Calculated properties

r²SCAN+D3(BJ) predicts that Mo<sub>3</sub>VS<sub>2</sub>Se<sub>6</sub> in No. 6 (ε<sub>biax</sub> = +2.4% in the (001) plane, all other strains zero) has a mean density of states in a window of roughly ±0.4 eV centred on E<sub>F</sub> of 0.302 states/eV per atom, a strain energy of 15.17 meV/atom and an avg. in-plane stress (+ = tension) of 5.085 GPa.

optB86b-vdW gives Ti6PdSn in P-3 a mean density of states in a window of roughly ±0.4 eV centred on E<sub>F</sub> of 1.214 states/eV per atom.

DFT-HSE06 gives Hf<sub>4</sub>CN in No. 109 a mean density of states in a window of roughly ±0.4 eV centred on E<sub>F</sub> of 0.356 states/eV per atom.

BEEF-vdW predicts that HfTa<sub>2</sub>C in No. 65 (Cmmm-type order, 67% pairs of dissimilar atoms) has a mean density of states in a window of roughly ±0.4 eV centred on E<sub>F</sub> of 0.506 states/eV per atom.

DFT-PBEsol predicts that YbMnSb<sub>2</sub> in No. 129 (parallel spins) (remark: 4f moments left out) has a mean density of states in a window of roughly ±0.4 eV centred on E<sub>F</sub> of 0.678 states/eV per atom, a spin polarisation in the vicinity of the Fermi level of -11.16 % and a maximum local spin moment of 3.245 μB. As measured, YbMnSb2 (orthorhombic Pnma) has an ordered moment of 3.17 μB (single crystal, for Mn, single-crystal neutron diffraction).

DFT-r2SCAN predicts that V<sub>3</sub>MnGa<sub>2</sub>C<sub>2</sub> in No. 156 has a mean density of states in a window of roughly ±0.4 eV centred on E<sub>F</sub> of 0.454 states/eV per atom, a spin polarisation in the vicinity of the Fermi level of -19.41 % and a maximum local spin moment of 2.872 μB.

r²SCAN+D3(BJ) predicts that Ti<sub>8</sub>SnGeN<sub>4</sub>O<sub>2</sub> in No. 44 has a mean density of states in a window of roughly ±0.4 eV centred on E<sub>F</sub> of 0.501 states/eV per atom.

DFT-PBEsol gives Ag2Cu2O3 in I41/amd (remark: doubtful) a mean density of states in a window of roughly ±0.4 eV centred on E<sub>F</sub> of 0.438 states/eV per atom and a maximum local spin moment of 0.090 μB.

DFT-HSE06 predicts that Pd2Co8Ni in C2/m has a mean density of states in a window of roughly ±0.4 eV centred on E<sub>F</sub> of 0.328 states/eV per atom, a spin polarisation in the vicinity of the Fermi level of -36.23 % and a maximum local spin moment of 2.223 μB.

DFT-PBEsol predicts that HfCoSi in No. 62 (under biaxial strain of +1% in the (010) plane) has a mean density of states in a window of roughly ±0.4 eV centred on E<sub>F</sub> of 0.685 states/eV per atom, a strain energy of 2.664 meV/atom and an avg. in-plane stress (+ = tension) of 3.072 GPa.

DFT-PBEsol gives FePd5Sb in P4/mmm a mean density of states in a window of roughly ±0.4 eV centred on E<sub>F</sub> of 0.543 states/eV per atom, a Voigt–Reuss–Hill shear modulus of 65.87 GPa, a Hill-averaged Young's modulus of 174.9 GPa, an elastic stiffness c11 of 226.3 GPa, an elastic stiffness c12 of 128.7 GPa and an elastic stiffness c13 of 146.0 GPa.

OFR2 predicts that Au8AgIn2 in C2/m has a mean density of states in a window of roughly ±0.4 eV centred on E<sub>F</sub> of 0.296 states/eV per atom.

TM predicts that IrAlO<sub>4</sub> in No. 113 has a mean density of states in a window of roughly ±0.4 eV centred on E<sub>F</sub> of 0.356 states/eV per atom.

DFT-r2SCAN predicts that W<sub>4</sub>CoGaS<sub>8</sub> in No. 216 has a mean density of states in a window of roughly ±0.4 eV centred on E<sub>F</sub> of 0.523 states/eV per atom.

DFT-r2SCAN gives MoRu<sub>12</sub> in No. 204 (under biaxial strain of -0.75% in the (001) plane) a mean density of states in a window of roughly ±0.4 eV centred on E<sub>F</sub> of 1.066 states/eV per atom, a strain energy of 2.893 meV/atom and an avg. in-plane stress (+ = tension) of -4.178 GPa.

TM predicts that Ca<sub>7</sub>Bi<sub>3</sub>O<sub>2</sub> in No. 139 has a mean density of states in a window of roughly ±0.4 eV centred on E<sub>F</sub> of 0.400 states/eV per atom.

vdW-DF predicts that Hf<sub>4</sub>TaNbSe<sub>6</sub>Te<sub>6</sub> in No. 1 has a mean density of states in a window of roughly ±0.4 eV centred on E<sub>F</sub> of 0.442 states/eV per atom.

GFN1-xTB (tight binding) predicts that SnSi<sub>7</sub>C<sub>3</sub>Ge<sub>5</sub> in No. 160 has a mean density of states in a window of roughly ±0.4 eV centred on E<sub>F</sub> of 0.110 states/eV per atom.

optB88-vdW+SOC gives LiFeI<sub>4</sub> in No. 10 (FM state) a mean density of states in a window of roughly ±0.4 eV centred on E<sub>F</sub> of 0.897 states/eV per atom, a maximum local spin moment of 3.371 μB and a max. abs. orbital moment on a single atom of 0.198 μB.

DFT (LDA) gives ordered WSe<sub>1.6</sub>Te<sub>0.4</sub> in No. 156 (keeping the Pt<sub>5</sub>Se<sub>8</sub>Te<sub>2</sub> lattice) a mean density of states in a window of roughly ±0.4 eV centred on E<sub>F</sub> of 0.898 states/eV per atom.

r²SCAN+rVV10 gives BiSb<sub>3</sub>Se<sub>3</sub> in No. 166 a mean density of states in a window of roughly ±0.4 eV centred on E<sub>F</sub> of 0.087 states/eV per atom.

DFT-r2SCAN predicts that Ba<sub>6</sub>Cu<sub>5</sub>O<sub>15</sub> in No. 155 has a mean density of states in a window of roughly ±0.4 eV centred on E<sub>F</sub> of 0.426 states/eV per atom, a spin polarisation in the vicinity of the Fermi level of 71.02 % and a maximum local spin moment of 0.799 μB.

DFT-r2SCAN gives HfWO<sub>4</sub> in No. 109 a mean density of states in a window of roughly ±0.4 eV centred on E<sub>F</sub> of 0.369 states/eV per atom.

DFT-HSE06 predicts that FeCoPd<sub>4</sub>Ni<sub>5</sub> in No. 8 (under biaxial strain of -1.5% in the (001) plane) has a mean density of states in a window of roughly ±0.4 eV centred on E<sub>F</sub> of 0.326 states/eV per atom, a spin polarisation in the vicinity of the Fermi level of -39.07 % and a maximum local spin moment of 3.502 μB.